{"formula": "orthorhombic Sr2(VO)3(SeO3)5", "sg": "Pnma", "xc": "r2SCAN+rVV10", "V spin magnetic moment ms [μB]": 0.70}
{"formula": "mullite-type Bi2Fe4O9", "xc": "PBE0", "theoretical minimum vertical gap between the valence and conduction bands [eV]": 4.36, "measured": "Bi2Fe4O9 (Pbam): smallest direct gap 2.8 eV (film, optical)"}
{"formula": "colquiriite-type LiSAF", "xc": "r2SCAN+D3", "unit-cell parameter a [Å]": 5.041, "c-axis lattice parameter [Å]": 10.253, "measured": "a = 5.07, c = 10.19 Å (single crystal)"}
{"formula": "Na5Al3F14", "sg": "P4/mnc", "xc": "MACE-MPA-0 (a learned potential that was trained on PBE), at its own relaxed structure and not DFT's", "enthalpy of formation [eV/atom]": -3.2, "measured": "formation enthalpy -7580 kJ/mol (298 K, thermochemical tables)"}